DFT results

GGA-PBEsol run on Pb3CdSSe3 [Cm] finished: theoretical band gap = 0.58 eV
HSE06 hybrid DFT run on rhombohedral Nb1 Pt1 S6 Sn1 [#146] finished: theoretical band gap = 0.00 eV
HSE06 hybrid DFT run on tetragonal Ga1 Ge2 Li1 Rh4 [#123] finished: theoretical band gap = 0.00 eV
TPSSh run on cubic Cu6 Pb1 Se8 W1 [#216] (remark: doubtful: the run may have ended in a false, metastable or unconverged electronic or spin state) finished: theoretical band gap = 0.23 eV
HSE06+D3 run on GaAlS3 [Cmc21], -0.75% biaxial strain in the (010) plane finished: theoretical band gap = 3.69 eV
PBE0-1/3 run on orthorhombic C2 N2 Se1 Te2 [#62], at a pressure of 1 GPa finished: theoretical band gap = 3.13 eV
GGA-PBEsol run on tetragonal Ga4 Se1 Si2 Te1 [#82], at a pressure of 4 GPa finished: theoretical band gap = 0.64 eV
r2SCAN meta-GGA run on Cu2MgCl4 [Ama2] finished: theoretical band gap = 1.65 eV
r2SCAN meta-GGA run on trigonal terbium(III) oxide [#164], under biaxial strain of -1% in the (0001) plane finished: theoretical band gap = 0.71 eV [observed: unstrained Tb2O3 (Ia-3): band gap 3.8 eV (optical edge)]
GFN1-xTB (tight binding) run on monoclinic Mo3 Pt1 S7 Te1 [#6], uniaxial [100] strain of +1.2% (remark: doubtful: it relaxed to a cell whose proportions differ from the given one's by over 8%) finished: theoretical band gap = 0.20 eV
SCAN run on tetragonal Ga1 Ir3 La2 Si4 [#115], at a pressure of 6 GPa finished: theoretical band gap = 0.00 eV
evGW@r2SCAN run on monoclinic Ga1 N8 Sc1 Y6 [#10] finished: theoretical band gap = 0.98 eV